Computed values

## BeZnS2 (space group Cm, #8)
SG4 results
directional harmonic mean hole mass ⟨1/mh*⟩⁻¹: 0.472 m_0

## zirconium monosulfide (space group P4/nmm, #129), (110) in-plane biaxial strain of -0.8%
rSCAN results
density of states N(E) averaged over approximately EF ± 0.2 eV: 0.647 states/eV per atom
energy difference ΔE with respect to the unstrained lattice: 2.397 meV atom⁻¹
avg. in-plane stress (+ = tension): -2.594 GPa

## half-Heusler TiPdGe, (110) in-plane biaxial strain of +1.5%
HSE results
volume per atom: 17 Å³ per atom
expt.: unstrained TiPdGe (P-62m): volume = 15.52 Å³/atom (293 K, diffraction)

## SrClBr (space group P21/m)
OFR2 results
calculated energy band gap: 5.3 eV

## Li2TlP (space group Fm-3m)
mTASK results
directional harmonic mean hole mass ⟨1/mh*⟩⁻¹: 0.065 m_0

## ZrNb3N4 (space group I4/mmm)
GGA-PBEsol results
volume per atom: 11 Å³ per atom

## BaSrAuSb (space group F-43m)
LDA results
wavenumber of the lowest-lying optical phonon at the Brillouin zone centre (negative if imaginary): 44.64 cm^-1

## GaMg2Ge (space group R3m)
HSE results
density of states N(E) averaged over approximately EF ± 0.2 eV: 0.328 states/eV per atom
avg. Fermi velocity vF: 9.257 10⁵ m/s

## BaSrCa2Sb2 (space group I4mm)
r²SCAN results
highest phonon frequency at q = 0 for the cell used in the calculation: 222.7 cm^-1
E_mix (ref. SrCaSb and BaCaSb, both I4/mmm): 6.255 meV atom⁻¹

## rock-salt calcium telluride (space group Fm-3m, #225), at a pressure of 1.5 GPa
r²SCAN results
density: 4.440 g/cm3
mean nearest-neighbour distance: 3.153 Å
minimum distance from Ca to any other atom: 3.153 Å
expt.: CaTe (B1, Fm-3m) at ambient pressure: density = 4.33 g/cm³

## Ga5P2AsSb2 (space group R3m, #160)
r²SCAN results
wavenumber of the lowest-lying optical phonon at the Brillouin zone centre (negative if imaginary): 38.53 cm^-1
Tr(κL)/3 at room temperature: 19.44 W m⁻¹ K⁻¹
in-plane (⊥ c) lattice thermal conductivity at room temperature: 22.49 W m⁻¹ K⁻¹
κph ∥ c at room temperature: 13.35 W m⁻¹ K⁻¹
mean κ_lat of the monoisotopic crystal at room temperature: 19.91 W m⁻¹ K⁻¹

## TaWS2Se2 (space group P3m1), +2% biaxial strain in the (0001) plane
HSE06+D3(BJ) results
calculated energy band gap: 0.0 eV